DFT results

Formula	Symmetry	System	observed	Theory	Remark	Result
monoclinic ordered CaSe0.75Te0.25	Cm, #8	-	-	MACE-MPA-0+D3(BJ) (machine-learned potential)	-	arithmetic mean of the Voigt and Reuss shear moduli 5.30 GPa; Young's modulus (Voigt–Reuss–Hill average) 15.06 GPa
tetragonal ordered Cd0.5Zn0.5Te	P-4m2, #115	in the unit cell of HgZnTe2	-	PBE	-	arithmetic mean of the Voigt and Reuss shear moduli 17.45 GPa; Young's modulus (Voigt–Reuss–Hill average) 45.47 GPa; elastic modulus C11 65.06 GPa; elastic modulus C12 18.41 GPa; elastic modulus C13 31.00 GPa
trigonal Al2 As5 Ga4 P1	P3m1, #156	-	-	MACE-MPA-0 (machine-learned potential)	-	arithmetic mean of the Voigt and Reuss shear moduli 35.43 GPa; Young's modulus (Voigt–Reuss–Hill average) 92.07 GPa; elastic modulus C11 125.2 GPa; elastic modulus C12 57.77 GPa; elastic modulus C13 41.20 GPa; elastic modulus C33 158.0 GPa
Ga2AlSb3	P3m1	-	-	PET-OMat-S (machine-learned potential)	-	arithmetic mean of the Voigt and Reuss shear moduli 29.02 GPa; Young's modulus (Voigt–Reuss–Hill average) 72.17 GPa; elastic modulus C11 90.43 GPa; elastic modulus C12 27.77 GPa; elastic modulus C13 22.31 GPa; elastic modulus C33 96.19 GPa
SnSrRu2O6	Imm2	-	-	SevenNet-0 (machine-learned potential)	-	arithmetic mean of the Voigt and Reuss shear moduli 39.45 GPa; Young's modulus (Voigt–Reuss–Hill average) 106.5 GPa; Voigt-Reuss-Hill Poisson ratio ν_VRH 0.350; longitudinal sound speed in the polycrystalline material 5.077 km/s; transverse wave speed cT in a polycrystalline solid 2.438 km/s; θD^el 350.5 K
cubic GeS	Fm-3m, #225	-	-	PBEsol	-	arithmetic mean of the Voigt and Reuss shear moduli 54.10 GPa; Young's modulus (Voigt–Reuss–Hill average) 129.9 GPa; elastic modulus C11 199.9 GPa; elastic modulus C12 8.45 GPa; elastic modulus C44 36.20 GPa; Voigt-Reuss-Hill Poisson ratio ν_VRH 0.200
NbWCAs	Pmma	-	-	PET-MAD-S 1.6 (machine-learned potential)	-	arithmetic mean of the Voigt and Reuss shear moduli 78.06 GPa; Young's modulus (Voigt–Reuss–Hill average) 205.2 GPa; Voigt-Reuss-Hill Poisson ratio ν_VRH 0.314; longitudinal sound speed in the polycrystalline material 5.202 km/s; transverse wave speed cT in a polycrystalline solid 2.708 km/s; θD^el 372.7 K
MgSiN2	P3m1	-	MgSiN2 (Pna21): shear modulus = 113 GPa (powder), Young's modulus = 281 GPa (ceramic)	PBEsol	-	arithmetic mean of the Voigt and Reuss shear moduli 82.42 GPa; Young's modulus (Voigt–Reuss–Hill average) 210.8 GPa; elastic modulus C11 297.9 GPa; elastic modulus C12 110.6 GPa; elastic modulus C13 71.64 GPa
tetragonal Ba1 Bi1 Cl1 Sr1	P4/mmm, #123	-	-	PBEsol	-	arithmetic mean of the Voigt and Reuss shear moduli 15.99 GPa; Young's modulus (Voigt–Reuss–Hill average) 40.49 GPa; elastic modulus C11 48.45 GPa; elastic modulus C12 28.79 GPa; elastic modulus C13 6.09 GPa; elastic modulus C33 80.71 GPa
anatase-type SnO2	I41/amd, #141	-	SnO2 (P42/mnm): shear modulus = 101 GPa (single crystal, Voigt-Reuss-Hill average of ultrasonic elastic constants), Young's modulus = 263 GPa (298 K)	PBEsol	-	arithmetic mean of the Voigt and Reuss shear moduli 50.93 GPa; Young's modulus (Voigt–Reuss–Hill average) 137.7 GPa; elastic modulus C11 297.9 GPa; elastic modulus C12 72.71 GPa; elastic modulus C13 114.5 GPa
cubic Fe1 Ni1 O6 Sr2	Fm-3m, #225	-	-	PET-OMat-S (machine-learned potential)	-	arithmetic mean of the Voigt and Reuss shear moduli 66.34 GPa; Young's modulus (Voigt–Reuss–Hill average) 167.9 GPa; elastic modulus C11 214.8 GPa; elastic modulus C12 71.86 GPa; elastic modulus C44 63.12 GPa; Voigt-Reuss-Hill Poisson ratio ν_VRH 0.266
InAlAsSb	Pmm2	on the lattice of InGaAsSb	-	PBEsol	-	arithmetic mean of the Voigt and Reuss shear moduli 27.25 GPa; Young's modulus (Voigt–Reuss–Hill average) 70.23 GPa
monoclinic Bi1 Sb3 Se6	Cm, #8	-	-	MACE-MPA-0+D3(BJ) (machine-learned potential)	-	arithmetic mean of the Voigt and Reuss shear moduli 16.29 GPa; Young's modulus (Voigt–Reuss–Hill average) 42.47 GPa
orthorhombic ordered TlGaPSb0.5As0.5	Pmm2, #25	-	-	SevenNet-0 (machine-learned potential)	doubtful: it relaxed to a cell whose proportions differ from the given one's by over 8%	arithmetic mean of the Voigt and Reuss shear moduli 13.31 GPa; Young's modulus (Voigt–Reuss–Hill average) 36.49 GPa
trigonal Bi2 Mg2 Sr1	P-3m1, #164	in the unit cell of CaMg2Bi2	-	r2SCAN	-	arithmetic mean of the Voigt and Reuss shear moduli 28.98 GPa; Young's modulus (Voigt–Reuss–Hill average) 72.38 GPa; elastic modulus C11 88.00 GPa; elastic modulus C12 30.05 GPa; elastic modulus C13 29.63 GPa
rhombohedral ordered In0.625Al0.375P	R3m, #160	R3m ordering, 25% unlike pairs	-	SevenNet-0 (machine-learned potential)	-	arithmetic mean of the Voigt and Reuss shear moduli 29.13 GPa; Young's modulus (Voigt–Reuss–Hill average) 76.10 GPa; elastic modulus C11 109.6 GPa; elastic modulus C12 47.05 GPa; elastic modulus C13 41.49 GPa; elastic modulus C33 109.0 GPa
tetragonal ordered Ba0.5Sr0.5PbO3	P4/mmm, #123	-	-	SevenNet-l3i5 (machine-learned potential)	-	arithmetic mean of the Voigt and Reuss shear moduli 56.32 GPa; Young's modulus (Voigt–Reuss–Hill average) 143.7 GPa; elastic modulus C11 204.0 GPa; elastic modulus C12 59.13 GPa; elastic modulus C13 57.01 GPa; elastic modulus C33 205.5 GPa
cubic Mn	Im-3m, #229	-	Mn (I-43m): Young's modulus = 200 GPa (293 K); Mn (α, cubic, I-43m): shear modulus = 78 GPa	LDA	not the ground state; doubtful	arithmetic mean of the Voigt and Reuss shear moduli 62.91 GPa; Young's modulus (Voigt–Reuss–Hill average) 177.4 GPa; elastic modulus C11 351.4 GPa; elastic modulus C12 316.1 GPa; elastic modulus C44 136.3 GPa
tetragonal Li5 Mg1 P1	P4/mmm, #123	-	-	PET-OMat-S (machine-learned potential)	-	arithmetic mean of the Voigt and Reuss shear moduli 11.92 GPa; Young's modulus (Voigt–Reuss–Hill average) 30.46 GPa; elastic modulus C11 54.91 GPa; elastic modulus C12 12.88 GPa; elastic modulus C13 15.38 GPa; elastic modulus C33 23.80 GPa
tetragonal As1 I1 La1 Na1	P4/mmm, #123	-	-	LDA	-	arithmetic mean of the Voigt and Reuss shear moduli 25.04 GPa; Young's modulus (Voigt–Reuss–Hill average) 63.70 GPa; elastic modulus C11 95.42 GPa; elastic modulus C12 51.93 GPa; elastic modulus C13 11.30 GPa; elastic modulus C33 87.50 GPa
monoclinic ordered In0.5Ga1.5O3	Cm, #8	-	-	MACE-MPA-0+D3(BJ) (machine-learned potential)	-	arithmetic mean of the Voigt and Reuss shear moduli 50.89 GPa; Young's modulus (Voigt–Reuss–Hill average) 127.7 GPa; Voigt-Reuss-Hill Poisson ratio ν_VRH 0.255; longitudinal sound speed in the polycrystalline material 5.132 km/s; transverse wave speed cT in a polycrystalline solid 2.944 km/s; θD^el 426.7 K
tetragonal Al4 As1 N2 P1	P-42m, #111	-	-	PET-OMAD-S (machine-learned potential)	-	arithmetic mean of the Voigt and Reuss shear moduli 65.53 GPa; Young's modulus (Voigt–Reuss–Hill average) 165.3 GPa; elastic modulus C11 189.6 GPa; elastic modulus C12 84.58 GPa; elastic modulus C13 80.17 GPa; elastic modulus C33 172.7 GPa
monoclinic ordered Ta0.25Nb0.75As0.5Sb0.5	Cm, #8	-	-	MACE-MPA-0 (machine-learned potential)	-	arithmetic mean of the Voigt and Reuss shear moduli 81.03 GPa; Young's modulus (Voigt–Reuss–Hill average) 208.0 GPa; Voigt-Reuss-Hill Poisson ratio ν_VRH 0.283; longitudinal sound speed in the polycrystalline material 5.434 km/s; transverse wave speed cT in a polycrystalline solid 2.988 km/s; θD^el 368.3 K
SiGe	P63mc	started as P63mc	-	PBE	-	arithmetic mean of the Voigt and Reuss shear moduli 54.13 GPa; Young's modulus (Voigt–Reuss–Hill average) 130.9 GPa; elastic modulus C11 155.1 GPa; elastic modulus C12 42.39 GPa; elastic modulus C13 25.37 GPa
tetragonal Al2 Co1 Rh1	P4/mmm, #123	-	-	MACE-MPA-0 (machine-learned potential)	-	arithmetic mean of the Voigt and Reuss shear moduli 107.3 GPa; Young's modulus (Voigt–Reuss–Hill average) 272.5 GPa; elastic modulus C11 353.7 GPa; elastic modulus C12 97.01 GPa; elastic modulus C13 140.7 GPa; elastic modulus C33 311.9 GPa
orthorhombic ordered TiNCl0.5Br0.5	Pmm2, #25	-	-	SevenNet-0+D3(BJ) (machine-learned potential)	-	arithmetic mean of the Voigt and Reuss shear moduli 26.97 GPa; Young's modulus (Voigt–Reuss–Hill average) 67.14 GPa; Voigt-Reuss-Hill Poisson ratio ν_VRH 0.245
trigonal As1 Ga1 In2 Sb2	P3m1, #156	-	-	MACE-MPA-0 (machine-learned potential)	-	arithmetic mean of the Voigt and Reuss shear moduli 20.70 GPa; Young's modulus (Voigt–Reuss–Hill average) 54.01 GPa; elastic modulus C11 79.57 GPa; elastic modulus C12 32.08 GPa; elastic modulus C13 26.49 GPa; elastic modulus C33 85.76 GPa
tetragonal K2 O6 Sb1 Ta1	P4/mmm, #123	-	-	MACE-MPA-0 (machine-learned potential)	-	arithmetic mean of the Voigt and Reuss shear moduli 109.7 GPa; Young's modulus (Voigt–Reuss–Hill average) 266.9 GPa; elastic modulus C11 334.8 GPa; elastic modulus C12 62.04 GPa; elastic modulus C13 65.10 GPa; elastic modulus C33 356.6 GPa
rhombohedral La1 Na1 S2	R-3m, #166	4.5 GPa	-	MACE-MPA-0 (machine-learned potential)	-	arithmetic mean of the Voigt and Reuss shear moduli 29.26 GPa; Young's modulus (Voigt–Reuss–Hill average) 74.45 GPa; elastic modulus C11 109.7 GPa; elastic modulus C12 37.31 GPa; elastic modulus C13 39.28 GPa; elastic modulus C33 59.87 GPa
trigonal Al1 N1 O4	P3221, #154	-	-	PBEsol	-	arithmetic mean of the Voigt and Reuss shear moduli 36.59 GPa; Young's modulus (Voigt–Reuss–Hill average) 94.83 GPa; energy relative to the P3121 phase -0.01 meV atom⁻¹; Voigt-Reuss-Hill Poisson ratio ν_VRH 0.296; longitudinal sound speed in the polycrystalline material 6.532 km/s
zinc-blende SiC	-	-	shear modulus = 168.3 GPa (β, cubic), Young's modulus = 480 GPa (β (3C), single crystal, whiskers, along whisker axis), Poisson's ratio = 0.14 (3C (β)), microindentation hardness = 25.5 GPa (β)	GFN1-xTB (tight binding)	-	arithmetic mean of the Voigt and Reuss shear moduli 137.3 GPa; Young's modulus (Voigt–Reuss–Hill average) 336.7 GPa; energy relative to the P63mc phase -14.24 meV atom⁻¹; Voigt-Reuss-Hill Poisson ratio ν_VRH 0.226; empirically estimated Vickers hardness 20.74 GPa
hexagonal Ag1 As1 K2	P63/mmc, #194	-	-	PET-MAD-S 1.6 (machine-learned potential)	-	arithmetic mean of the Voigt and Reuss shear moduli 11.08 GPa; Young's modulus (Voigt–Reuss–Hill average) 27.25 GPa; elastic modulus C11 50.14 GPa; elastic modulus C12 21.24 GPa; elastic modulus C13 10.95 GPa; elastic modulus C33 11.59 GPa